Task: estimate the r2SCAN+U+rVV10 result for trigonal manganese(II) bromide (MnBr2) (space group P-3m1).
Answer: density 4.42 g/cm³
Experimentally, it has a density of 4.385 g/cm³ (298 K, specific gravity 25/4 C).

Task: estimate the r2SCAN+D4 result for monoclinic TaNbO5 (space group Cm).
Answer: static dielectric constant 25.5

Q: What does GGA-PBEsol give for tetragonal Zr2SiH (space group I4/mcm)?
A: The density is 5.98 g/cm³ and the states at Fermi level is 0.57 per eV per atom.

Q: What does GGA-PBEsol give for alpha-gallium germanium telluride?
A: The volume is 27.6 Å³ per atom.

Task: estimate the a calculation of effective masses (r2SCAN on HSE06's structure, without spin-orbit coupling) result for In2O2(CO3) (space group Cm).
Answer: distance from the holes' edge to the other spin's 0.00 eV

Q: What does phonons alone in PBEsol, at 300 K give for L10 PtZn?
A: The mean free path of electrons at 300 K is 36.8 nm.

Task: estimate the r2SCAN+rVV10 result for L12 La3In (space group Pm-3m).
Answer: volume 32.0 Å³ per atom
Experimentally, it has a volume of 32.88 Å³/atom (diffraction).

Q: What does r2SCAN+rVV10 give for triclinic HgAlS2 (space group P-1)?
A: The volume is 23.9 Å³ per atom.

Q: What does HSE06 with spin-orbit coupling give for hexagonal thallium(I) phosphate (Tl3PO4) (space group P63)?
A: The share of the conduction edge's spins on one axis in HSE06 is 48 %, the spin splitting at the conduction edge in HSE06 is 0.000 meV, the band gap with spin-orbit coupling in HSE06 is 3.49 eV, the spin splitting at the valence edge in HSE06 is 14 meV, the Rashba coefficient of the conduction edge in HSE06 is 0.05 eV Å and the overall share of the conduction edge's spins on one axis in HSE06 is 48 %.

Q: What does r2SCAN+rVV10 give for monoclinic TlVOF4 (space group C2)?
A: The calculated least direct gap is 2.50 eV.

Q: What does r²SCAN give for trigonal NaCdSb3O6 (space group P3)?
A: The magnetic moment is 0.00 μB per atom.

Q: What does r²SCAN give for cubic Pa4Co4InSn3 (space group P-43m)?
A: The magnetic moment is 0.00 μB per atom.